DFT results

optB86b-vdW predicts that a (10-10)-oriented Zr2HfN3 surface (space group P-3m1, No. 164) (film thickness 11.1 Å) has a theoretical VBM–CBM gap of 0.00 eV.

PBEsol+D3(BJ) gives a (001)-oriented BaSeS3 surface (space group P21/m, No. 11) (film thickness 13.6 Å) a CBM depth below vacuum of 3.91 eV.

HSEsol predicts that Bi substituting for Se (site 3 of 3) in a sheet of Sb4Se3Te3 (1 in 6) (remark: doubtful) has a theoretical widest band gap in the vicinity of the Fermi level of 0.673 eV, a net spin magnetization integrated over the cell of 0.499 Bohr magnetons and a largest local magnetic moment (spin contribution) of 0.055 Bohr magnetons.

PBE gives a (001)-oriented FeSi-type cobalt monosilicide surface (film thickness 8.9 Å) a surface energy per unit area of 1.90 J/m^2.

HSE06 gives a freestanding sheet of Pb2SnGe3Se6 a theoretical VBM–CBM gap of 1.52 eV.

PBE+D3(BJ) gives a freestanding sheet of Pt3SSe5 (space group R3, No. 146) (2 layers thick) (remark: doubtful) an ionization potential of 5.06 eV.

PBE+D3 predicts that a (111)-oriented dicesium tin hexaiodide double perovskite surface (film thickness 20.9 Å) (remark: doubtful: it includes the strain energy of another functional's geometry) has a surface energy per unit area of 0.14 J/m^2.

PBE predicts that Bi substituting for Ti in HfZr2TiO8 (space group Pm) (1 in 4) has a theoretical widest band gap in the vicinity of the Fermi level of 1.900 eV and a theoretical energy gap between occupied and unoccupied states of 0.000 eV.

HSE06@PBE gives a freestanding sheet of SnSSe (space group Pm, No. 6) (layer number N = 1) a theoretical VBM–CBM gap of 1.50 eV. Measurements on SnSSe (alloy, P-3m1) find a band gap of 1.59 eV (nanostructure, diffuse reflectance).

LDA gives the (001) surface of Ag (space group Fm-3m) (6.1 Å film) a work function Φ of 4.69 eV. In experiments on the (001) surface of Ag (Fm-3m), the work function is 4.64 eV (fcc, single crystal, (001) face).

PBE+U predicts that the (001) face of manganese tungsten oxide (MnWO4) (space group P2/c, No. 13) (film thickness 5.0 Å) has a largest local magnetic moment (spin contribution) of 4.463 Bohr magnetons.

vdW-DF-cx gives a freestanding sheet of α-stannous sulfide (3 layers thick) a cleaving energy of 0.60 J/m^2.

r2SCAN predicts that Ti3Nb2CN4 (space group Cm) has an a-axis lattice constant of 10.14 Å, a lattice constant b of 3.061 Å and a lattice constant c of 7.518 Å.

PBEsol gives a (0001)-oriented alpha-quartz silicon(IV) oxide surface (film thickness 7.3 Å) an ionization potential of 8.50 eV. When SiO2 (amorphous) is measured, the ionisation energy is 9.4 eV.

LDA gives the Pb_Ga defect in gallium mononitride (GaN) (site fraction 1/18) (remark: doubtful: it includes the strain energy of another functional's geometry) a substitution energy E_sub of 4.15 eV.

MACE-MPA-0 (machine-learned potential) gives the (110) face of niobium monophosphide (NbP) (space group I41md, No. 109) (film thickness 7.1 Å) a surface energy per unit area of 1.86 J/m^2.